Calculated properties

* Sr2LuFeO6 [Fm-3m], biaxial ε∥ = -2%, (001) plane: TM (remark: not the ground state) net magnetization 0.30 μ_B/atom
* Rb2FeSe2O6 [R-3m], in the unit cell of K2FeSe2O6: OFR2 net magnetization 0.36 μ_B/atom
* CrPt3 [I4/mmm], ↑↓↑↓ spin stacking of (110) planes: GGA-PBEsol net magnetization 0.00 μ_B/atom; vs measured: CrPt3 (Cu3Au type, Pm-3m): saturation moment per atom 0.545 μB (0 K, ordered state)
* MoCo3Si2 [P4/mmm]: r²SCAN net magnetization 0.39 μ_B/atom
* CoAu4Ni2Cu [P4mm]: r²SCAN net magnetization 0.38 μ_B/atom
* In2Ga2ZnCuO8 [Pm], -2% uniaxial strain along [010]: HSE net magnetization 0.07 μ_B/atom
* Heusler FeCo2Ga, at 6 gigapascals: PBEsol+SOC net magnetization 1.24 μ_B/atom; vs measured: FeCo2Ga (Fm-3m) at ambient pressure: saturation moment per atom 1.26 μB
* InSnCrF6 [P3]: DD-RSH-CAM net magnetization 0.33 μ_B/atom
* VWS3Se [P3m1], at 4 gigapascals: r2SCAN+D3(BJ)-ATM net magnetization 0.15 μ_B/atom
* BaCrF6 [R-3m], magnetic ordering: ferromagnetic: GGA-PBEsol net magnetization 0.25 μ_B/atom
* Mn3Sn [P63/mmc], +1.2% shear strain between [0001] and [1-100]: HSE net magnetization 2.64 μ_B/atom
* Ag2CoSiTe4 [I-42m], biaxial ε∥ = +0.8%, (001) plane: GGA-PBEsol net magnetization 0.24 μ_B/atom
* NpAlGa [P6/mmm]: HISS net magnetization 1.37 μ_B/atom
* CaTiSeO6 [P-31m]: MGGAC net magnetization 0.06 μ_B/atom
* CoPt7 [Fm-3m], magnetic ordering: ferromagnetic: GGA-PBEsol (remark: doubtful) net magnetization 0.48 μ_B/atom
* Fe6Co [R-3m], at 1.5 gigapascals: r²SCAN net magnetization 2.45 μ_B/atom
* Ni8Ag [I4/mmm]: GGA-PBEsol net magnetization 0.52 μ_B/atom
* Ba2UCrO6 [P4/mmm], ordered P4/mmm structure with 33% unlike-atom pairs: mTASK net magnetization 0.40 μ_B/atom
* NaPrRuH6 [F-43m]: GAM net magnetization 0.22 μ_B/atom
* CrAs2 [Pnnm], spins up-up-down-down: DFT-LDA net magnetization 0.00 μ_B/atom
* GdAgSe2 [I41md], at 6 gigapascals: HSE net magnetization 1.75 μ_B/atom
* Fe2YO [Imma], -1.5% uniaxial strain along [010]: mBEEF (remark: doubtful: the cells may be in different spin or electronic states, so their differences needn't come from the stated change) net magnetization 0.04 μ_B/atom
* CoAl2SO8 [Cmmm], +1.6% biaxial strain in the (001) plane: DFT-LDA net magnetization 0.08 μ_B/atom
* Fe3GaC2 [P63/mmc]: HSE net magnetization 1.08 μ_B/atom
* ErZrCo2 [Fm-3m], +3% equibiaxial strain in (110), other strain components zero: r²SCAN net magnetization 1.07 μ_B/atom
* PdNi3 [I4/mmm]: optB88-vdW net magnetization 0.57 μ_B/atom; vs measured: Ni0.75Pd0.25 (alloy, Fm-3m): saturation moment per atom 0.59 μB
* Mn4Ru8SbAs3 [Pm-3m], -0.75% uniaxial strain along [001]: r²SCAN net magnetization 1.00 μ_B/atom
* TaMnNi5Rh [Pmmm]: GGA-PBEsol net magnetization 0.51 μ_B/atom
* Pd4Co4Si3Ge [I4mm], on the lattice of Pd4Pt4Si3Ge: HSE net magnetization 0.44 μ_B/atom
* Ni5Si [Cmmm], biaxial ε∥ = -0.8%, (001) plane: r²SCAN net magnetization 0.29 μ_B/atom
* FeNi2Te4 [C2/m]: r²SCAN net magnetization 0.22 μ_B/atom
* Na3Mn2BiO6 [C2/m]: PBEsol+U net magnetization 0.00 μ_B/atom